Calculated properties

Ta-Co-Ti compound TaCo<sub>6</sub>Ti<sub>5</sub> [Cmmm, #65], 20 GPa; WC; density of electronic states g(E) within roughly 0.4 eV on either side of the Fermi level: 1.092 states/eV per atom; largest atomic spin magnetic moment: 0.000 μ_B
CuGa<sub>2</sub>AsSe<sub>2</sub> [I-4m2, #119]; EV93 (remark: doubtful: the gap is so narrow that the bands may be inverted); conduction-band effective mass: 0.05 mₑ
Mo4Cu3 [Fmmm]; LDA; density of electronic states g(E) within roughly 0.2 eV on either side of the Fermi level: 0.632 states/eV per atom
Na<sub>2</sub>FeH<sub>4</sub> (sodium iron hydride) [Fmmm, #69], 120° magnetic spiral; GGA-PBEsol; density of electronic states g(E) within roughly 0.4 eV on either side of the Fermi level: 0.603 states/eV per atom; largest atomic spin magnetic moment: 0.000 μ_B; energy difference E − E(ferromagnetic start): 57.38 meV per Fe atom
C<sub>22</sub>H<sub>14</sub>N<sub>2</sub> [P2<sub>1</sub>/c, #14], 3 GPa; BEEF-vdW; volume per atom: 8.6 Å³/atom [measured: C22H14N2 (P21/c) at ambient pressure: volume 9.59 Å³/atom (293 K, diffraction)]
Zr<sub>4</sub>N<sub>3</sub>O [Cmmm, #65]; GGA-PBEsol; ΔE<sub>f</sub>: -2.14 eV per atom
Ba<sub>2</sub>TiSTe<sub>2</sub>Se [Immm, #71]; GGA-PBEsol; density of electronic states g(E) within roughly 0.2 eV on either side of the Fermi level: 0.174 states/eV per atom
Mn<sub>3</sub>MoO<sub>6</sub> (manganese molybdenum oxide) [R-3, #148]; GW (G₀W₀@r2SCAN); median energy of optical transitions: 1.496 eV
In2Ga3As4Sb [I-4m2], -1% uniaxial strain along [100]; GGA-PBEsol; elastic strain energy: 0.708 meV/atom; uniaxial tensile stress (negative in compression): -0.849 GPa
SnCd<sub>2</sub>STe<sub>2</sub> [P-3m1, #164], at the lattice parameters of SnGe<sub>2</sub>STe<sub>2</sub>; mBEEF; theoretical band gap E<sub>g</sub>: 0.00 eV
moganite (silicon dioxide), +3% [100] uniaxial strain; GLLB-SC (remark: doubtful); harmonic mean of the directional hole effective masses: 3.905 mₑ
tritin octafluoride (Sn<sub>3</sub>F<sub>8</sub>) [P2<sub>1</sub>/c, #14]; r2SCAN+rVV10; bulk modulus B<sub>0</sub>: 32 GPa
Li3SbO4 [I4/mmm]; vdW-DF2; ΔE<sub>f</sub>: -1.92 eV per atom
Pd-Pt-Fe compound PdPtFe<sub>6</sub> [P-6m2, #187]; MACE-MPA-0 (machine-learned potential); bulk modulus B<sub>0</sub>: 142 GPa
tetragonal perovskite strontium stannate; GGA-PBEsol (remark: doubtful); harmonic mean of the directional hole effective masses: 1.910 mₑ
Pt-Cu compound Pt<sub>3</sub>Cu<sub>4</sub> [R3m, #160], -2% biaxial strain parallel to (0001); r²SCAN; out-of-plane strain normal to (0001): 1.881 %